Formula, Symmetry, measured, Functional, Remark, Pugh's ductility index (B/G), Longitudinal sound velocity [km s⁻¹], Sound velocity v_T (shear mode) [km s⁻¹], Average speed of sound [km s⁻¹], Debye temperature [K], Minimum phonon thermal conductivity [W m-1 K-1]
CuInSiS4, I-4, -, r2SCAN meta-GGA, -, 2.00, 4.65, 2.55, 2.84, 303, 0.69
magnesium cobalt chromium sulfide Mg₂CoCr₃S₈, "R3̄m, No. 166", -, r2SCAN meta-GGA, -, 2.46, 6.46, 3.32, 3.72, 420, 1.1
zirconium rhodium germanide Zr₂RhGe₂, "C2/m, No. 12", -, r2SCAN meta-GGA, "metallic, and in good metals electrons carry most of the heat", 2.13, 5.63, 3.02, 3.38, 385, 0.96
YSc₂Al₃ intermetallic, "P4/mmm, No. 123", -, r2SCAN meta-GGA, "metallic, and in good metals electrons carry most of the heat", 1.70, 6.18, 3.55, 3.94, 429, 0.99
Zr2Fe2Al, Immm, -, r2SCAN meta-GGA, "metallic, and in good metals electrons carry most of the heat", 2.13, 5.49, 2.95, 3.30, 383, 0.97
chromium tungsten fluoride Cr₂WF₈, "P1̄, No. 2", -, r2SCAN+U, -, 3.08, 4.33, 2.06, 2.32, 293, 0.85
Pt₃GeBi₂, "Cmcm, No. 63", -, r2SCAN meta-GGA, "metallic, and in good metals electrons carry most of the heat", 3.86, 3.42, 1.50, 1.70, 184, 0.47
Ca₃(BO₃)₂, "Pnnm, No. 58", -, r2SCAN meta-GGA, -, 2.06, 7.61, 4.13, 4.61, 593, 1.7
Ti₂AuSn intermetallic, "I4/mmm, No. 139", -, r2SCAN meta-GGA, "metallic, and in good metals electrons carry most of the heat", 1.86, 4.84, 2.70, 3.01, 342, 0.83
copper magnesium scandium selenide CuMgScSe₃, "Cmcm, No. 63", -, r2SCAN meta-GGA, -, 3.08, 4.15, 1.97, 2.22, 243, 0.61
Cs2BeF4, Pnma, -, r2SCAN meta-GGA, -, 2.18, 3.24, 1.73, 1.93, 215, 0.52
barium gallium niobium oxide Ba₄GaNb₃O₁₂, "Im3̄m, No. 229", -, r2SCAN meta-GGA, "metallic, and in good metals electrons carry most of the heat", 1.94, 6.64, 3.67, 4.09, 511, 1.4
Zr₂Co intermetallic, "I4/mcm, No. 140", "transverse speed of sound = 1.736 km/s (tetragonal CuAl2-type, 300 K, ultrasonic sound velocity), Debye temperature = 260 K (polycrystal, calorimetric, T^3 term of low-temperature specific heat at 9 T)", r2SCAN meta-GGA, "metallic, and in good metals electrons carry most of the heat", 3.84, 4.51, 1.98, 2.24, 251, 0.67
scandium zirconium carbide ScZr₂C₂, "Immm, No. 71", -, r2SCAN meta-GGA, "metallic, and in good metals electrons carry most of the heat", 1.32, 7.32, 4.49, 4.96, 590, 1.4
manganese iron aluminum carbide MnFe₂AlC, "C2/m, No. 12", -, r2SCAN meta-GGA, "metallic, and in good metals electrons carry most of the heat", 1.50, 6.84, 4.06, 4.50, 593, 1.6
BiSbTe₂, "P3m1, No. 156", -, r2SCAN+rVV10, "metallic, and in good metals electrons carry most of the heat", 1.82, 2.67, 1.50, 1.67, 153, 0.30